First-principles data

crystal, symmetry, system, observed, theory, result
CdNiTeO6, R3, -, -, r2SCAN+U, E_form -1.10 eV/atom
F6MnPd, P-31c, -, -, r2SCAN+U, density 4.61 g/cm³; energy above the convex hull of competing phases 51 meV per atom
Co2MnNb, Fm-3m, -, -, r²SCAN, bulk modulus B 189 GPa
Ba9Cr8O30Si4, R32, -, -, r2SCAN+U, magnetic moment per atom 0.00 μB per atom
4H-CSi, -, -, CSi (R3m): volume = 10.33 Å³/atom (diffraction), r2SCANh, cell volume per atom 10.3 Å³ per atom
Ba2BiTe, C2/m, -, -, r2SCAN+rVV10, density 5.99 g/cm³; cohesive energy (E_coh) 3.94 eV/atom; total DOS at the Fermi energy 0.039 per eV per atom
MgIn2S4, Imma, "gap: G0W0, wavelength: 450, thickness: 500", -, "r2SCAN with independent particles and G0W0's gap, where absorption reaches 1 per μm", optical absorption edge taken at α = 1 μm⁻¹ 2.53 eV
H3NP4, Cm, -, -, r2SCAN+D4, magnetic moment per atom 0.00 μB per atom
Cl4H4NW, C2, -, -, r2SCAN+rVV10, maximum local moment m_max 1.12 μB; magnetization 0.00 T; min(E_non-FM) − EFM -123 meV per magnetic atom
Cr2O13W5, P-1, -, -, r2SCAN+U, E_form -2.04 eV/atom
Cs2F6GaNa, I-4, -, -, r²SCAN, density 4.26 g/cm³; energy above the convex hull of competing phases 138 meV per atom; cohesive energy (E_coh) 3.99 eV/atom
ClCsO4, P4_2/nmc, -, "ClCsO4 (Pnma): formation enthalpy = -443.1 kJ/mol (298.15 K, evaluated thermochemical table)", r²SCAN, E_form -0.75 eV/atom
Lu3BO6, P-62m, -, -, PBE0, cell volume per atom 12.4 Å³ per atom
Co4Ge2Hf, P4_2/mnm, spin-unpolarized, -, PBE, E_form -0.30 eV/atom
I4Sn, P-43m, -, "I4Sn (Pa-3): formation enthalpy = -215.3 kJ/mol, or -0.4463 eV/atom (298.15 K)", r2SCAN+rVV10, E_form -0.37 eV/atom
Mg2N2Zn, P3m1, -, -, r2SCANh, calculated minimum vertical gap between the valence and conduction bands 1.85 eV; density 4.21 g/cm³
Re5Os3Pd4, P3m1, -, -, r²SCAN, cell volume per atom 14.5 Å³ per atom
h-BN-type MgO, -, -, "MgO (Fm-3m): density = 3.58 g/cm³ (Irtran 5), cohesive energy = 1000 kJ/mol, or 5.182 eV per atom", r2SCAN+rVV10, density 3.06 g/cm³; energy above the convex hull of competing phases 77 meV per atom; cohesive energy (E_coh) 5.28 eV/atom
cubic Laves phase Co2Lu, Fd-3m, -, -, PBE, density 10.99 g/cm³; cohesive energy (E_coh) 5.01 eV/atom; total DOS at the Fermi energy 1.12 per eV per atom
Li2CrTiO4, Imma, -, -, r²SCAN, cell volume per atom 8.8 Å³ per atom
Rb2CoO3, Cmcm, -, -, r2SCAN+rVV10, magnetic moment per atom 0.00 μB per atom
ClKO3, P6_3mc, -, ClKO3 (P21/m): band gap = 8.0 eV (reflection and photoemission yield spectra), PBE, calculated bandgap 5.61 eV
MnMoTiV, F-43m, -, -, PBE, density 7.50 g/cm³; cohesive energy (E_coh) 5.34 eV/atom; total DOS at the Fermi energy 0.88 per eV per atom
KO2, Immm, -, -, HSE06, maximum local moment m_max 0.31 μB; magnetization 0.00 T; min(E_non-FM) − EFM -1 meV per magnetic atom